formula, space group, case, experiment, theory, remark, result
Sc8AlInN10, No. 10, -, -, HSE03, doubtful: it includes the strain energy of another functional's geometry, excess enthalpy over a mechanical mixture of R-3m Sc4InN5 and R-3m Sc4AlN5 12.35 meV atom⁻¹
HfZr2W3N6, No. 143, -, -, PET-MAD-S 1.6 (machine-learned potential), -, formation energy per atom -1.08 eV atom⁻¹
NiFe, -, "(110) film, about 10 Å thick, with Al for the outermost Fe", -, DFT-PBE, -, net magnetic moment μ 1.00 μB per atom
BaLaGaO4(1 0 0) surface, No. 107, 6.0 Å film, -, DFT-PBE, -, surface formation energy 0.91 J/m²
InGa2N3, Cmc21, -, -, WC, -, theoretical band-gap energy 1.09 eV
HfZrTi2Si8, No. 8, -, -, DFT-r2SCAN, -, a 7.197 angstrom; unit cell dimension b 7.211 angstrom; length of lattice vector c 7.321 angstrom
Mn6MgInC2, No. 225, -, -, DFT-r2SCAN, -, DOS within ~0.4 eV of EF 0.441 states/eV per atom; spin polarization near the Fermi level -27.20 %; largest on-site spin moment 3.477 Bohr magnetons
SnGeSb2Se2Te3, Cm, -, -, DFT-PBEsol, -, formation energy per atom -0.16 eV atom⁻¹
CuPt-ordered In0.5Ga0.5Sb, -, "Si substitutional on In, 1 in 7", -, DFT-PBE, doubtful, substitution energy 0.67 eV
PbCl2-type thorium disulphide(0 0 1) surface, No. 62, 17.1 Å film, -, r2SCAN+D3(BJ), -, ionization potential 5.26 eV
TiCoBi(1 1 0) surface, No. 216, 10.5 Å film, -, DFT-r2SCAN, -, surface formation energy 1.55 J/m²
antifluorite dilithium selenide, No. 225, -, volume 18.05 Å³/atom (diffraction), MACE-MPA-0 (machine-learned potential), -, V/N 18.5 Å^3/atom
Cd2SeTe, P3m1, "(11-20) surface, 8.9 Å film", -, HSE06@PBE, -, theoretical smallest valence-to-conduction band gap at the same k-point 2.235 eV
lead(II) chromate, No. 65, -, "PbCrO4 (P21/c): bulk modulus 57 GPa (powder, 295 K, X-ray diffraction in a diamond cell)", MACE-MPA-0 (machine-learned potential), -, bulk modulus B 145 GPa
SnGe2, No. 8, -, -, PBE+D3(BJ), -, DOS within ~0.4 eV of EF 0.093 states/eV per atom
3R-moly disulfide, -, "2D sheet, 1 layer", MoS2 (P63/mmc): electron affinity 4 eV, DFT-HSE06, -, CBM depth below vacuum 4.02 eV
Mg2PtO4, No. 74, "neutral Mg vacancy (4-fold site), 28-atom cell, from the pure elements", -, DFT (LDA), doubtful, ΔEf 7.48 eV
rutile tin(IV) oxide(0 0 1) surface, -, 6.4 Å film, "SnO2 (rutile, P42/mnm): electron affinity 4.5 eV (approximate, from conduction band minimum versus vacuum)", DFT-PBEsol, -, CBM depth below vacuum 6.10 eV
WMoS2Te2, Cm, "sheet, 1 layer", -, PBE+D3(BJ), doubtful, ionization potential 4.39 eV
alpha-ZrSi, Pnma, "(001) surface, 7.9 Å film", -, LDA (VWN), doubtful: it includes the strain energy of another functional's geometry, surface formation energy 2.61 J/m²
hexagonal La2O3, P-3m1, "(0001) surface, 6.2 Å film", -, DFT (LDA), -, ionization potential 5.97 eV
Cu2H, No. 12, "neutral B at an interstitial site, 36-atom cell", -, PBE+D3(BJ), -, DOS within ~0.4 eV of EF 0.171 states/eV per atom
ordered Sb2Se1.5Te1.5, No. 6, "2D sheet, 1 layer", -, r2SCAN+D3(BJ), doubtful: it includes the strain energy of another functional's geometry, formation energy per atom -0.11 eV atom⁻¹
LiAgF4, No. 14, -, -, DFT-r2SCAN, -, formation energy per atom -1.85 eV atom⁻¹
hafnium(IV) silicate, No. 141, -, -, DFT (LDA), -, highest Γ-point phonon frequency of the simulation cell 1037 cm^-1
TlBS3, No. 14, "Si substitutional on Tl, 25% Si", -, DFT-r2SCAN, -, a 6.871 angstrom; unit cell dimension b 12.32 angstrom; length of lattice vector c 5.930 angstrom; mean distance between the dopant and its 12 nearest neighbours 3.172 angstrom; relative change in volume per atom 1.517 %
FeSi-type RuGe(0 0 1) surface, -, 9.7 Å film, "bulk RuGe (B20 cubic, P213): band gap 0.15 eV (ceramic, electrical resistivity)", DFT-PBE, -, theoretical band-gap energy 0.00 eV
Ga3Al3P2As4, No. 8, -, -, PET-MAD-S 1.6 (machine-learned potential), -, bulk modulus B 70 GPa
TiGe(0001) surface, No. 194, 15.2 Å film, -, PET-OMat-S (machine-learned potential), -, surface formation energy 1.15 J/m²
WTiMo2Te8, No. 6, "2D sheet, 1 layer", -, PBE+D3(BJ), -, mean NN distance 2.735 angstrom; vertical distance between the top and bottom atoms 10.70 angstrom; a 3.424 angstrom; unit cell dimension b 6.404 angstrom
YNbSe4, P2/m, "sheet, 1 layer", -, vdW-DF, -, workfunction 5.85 eV
Pt5AgCu3Al3, No. 10, "neutral Cu-on-Al antisite (next to 4 Cu and 8 Pt), 24-atom cell", -, DFT-PBEsol, -, DOS within ~0.4 eV of EF 0.241 states/eV per atom